Computed values

## tetradymite-type Sb2SeTe2 in #166, isolated sheet, number of layers: 2
HSE03 results
calculated band gap Eg: 0.53 eV
measured: bulk Sb2SeTe2 (R-3m): band gap = 0.34 eV (296 K, optical transmission)

## PtPd2NiSiGe3 in #6
LAK results
calculated band gap Eg: 0.00 eV

## Zn3CdSe4 in #215
GLLB-SC results
calculated band gap Eg: 1.96 eV
measured: Zn3CdSe4 (alloy, F-43m): band gap = 2.46 eV (film, 15 K, photoluminescence)

## Mg2Ag4SiGeTe8 in #5
GGA-PBEsol results
calculated band gap Eg: 0.36 eV

## In3Se2S in #8, isolated sheet, number of layers: 2
PBE+D3(BJ) results
calculated band gap Eg: 1.19 eV

## GaAl4P5 in #44, (100) facet, 7.7 Å thin film
r2SCAN meta-GGA results
calculated band gap Eg: 1.71 eV

## Ta2TiVB4 in #10
WC results
calculated band gap Eg: 0.00 eV

## tetra-auricupride (AuCu), (110) facet, 4.0 Å thin film
r2SCAN meta-GGA results
calculated band gap Eg: 0.00 eV

## MgZnO2, (110) film, about 8 Å thick ({100} on the underlying cubic axes), with Sn for the outermost Zn
HSE06@PBE results
calculated band gap Eg: 3.26 eV

## In2TeS in Pmn21
r²SCAN+rVV10 results
remark: doubtful: the k-points may have missed a band edge, or a crossing of bands
calculated band gap Eg: 0.72 eV

## Al3InP4 in #215
HSE06 hybrid DFT results
calculated band gap Eg: 2.45 eV

## SiS2 in #137, isolated sheet, number of layers: 4
HSE06@PBE results
calculated band gap Eg: 2.64 eV